[HSE06@PBE] monoclinic Ge4S2SeTe in Pm, +2% biaxial strain in the (001) plane: calculated energy band gap = 1.26 eV
[PBE+D3(BJ)] monoclinic Mo4S3Te5 in Pm, -1.5% biaxial strain in the (001) plane: total energy per atom referenced to zero strain = 6.298 meV per atom, half-trace of the in-plane stress tensor (compression negative) = -2.983 GPa
[LDA] MnCoNi2 in F-43m, on the lattice of PdCoNi2: net spin moment = 1.54 μ_B/atom
[r²SCAN] In2CeAs2 in P-3m1 (remark: doubtful: it includes the strain energy of another functional's geometry): formation enthalpy = -0.51 eV atom⁻¹
[HSE06@PBE] clinopyroxene MgGeO3 in C2/c: calculated energy band gap = 4.50 eV; vs experiment: MgGeO3 (Pbca): optical gap 5.68 eV (polycrystal, 295 K, diffuse reflectance)
[LDA] monoclinic SnGe3S2Se2 in Pm, +1.6% biaxial strain in the (001) plane: calculated energy band gap = 0.84 eV
[PBEsol] rhombohedral Ni3SeO6 in R3 (remark: not the ground state): volume = 9.6 Å³ per atom
[PBEsol] MgZn2O3 in P3m1, +0.75% biaxial strain in the (10-10) plane: volume = 11.9 Å³ per atom